Compound & Space group & Theory & Result & experiment \\
\hline
CuSbCl2I2 & P3m1 & PBE+D3(BJ) & mass density 5.072 g/cm³; mean nearest-neighbour distance 2.804 angstrom; cell length a 4.146 angstrom; c-axis lattice parameter 11.22 angstrom; avg. NN distance at the Cu site (6 neighbors) 2.758 angstrom & - \\
VOCl & P2/c & rev-vdW-DF2 & mass density 3.676 g/cm³; mean nearest-neighbour distance 2.074 angstrom; cell length a 3.202 angstrom; cell parameter along the b axis 7.478 angstrom; c-axis lattice parameter 4.985 angstrom; cell angle beta (conventional cell) 129.2 degrees & a = 3.768, b = 3.29 Å (monoclinic low-temperature phase, P112/n, 2 K, monoclinic setting, neutron powder diffraction, on the paper's own axes); VOCl (FeOCl type, Pmmn): density 3.44 g/cm³ (298 K, pycnometer) \\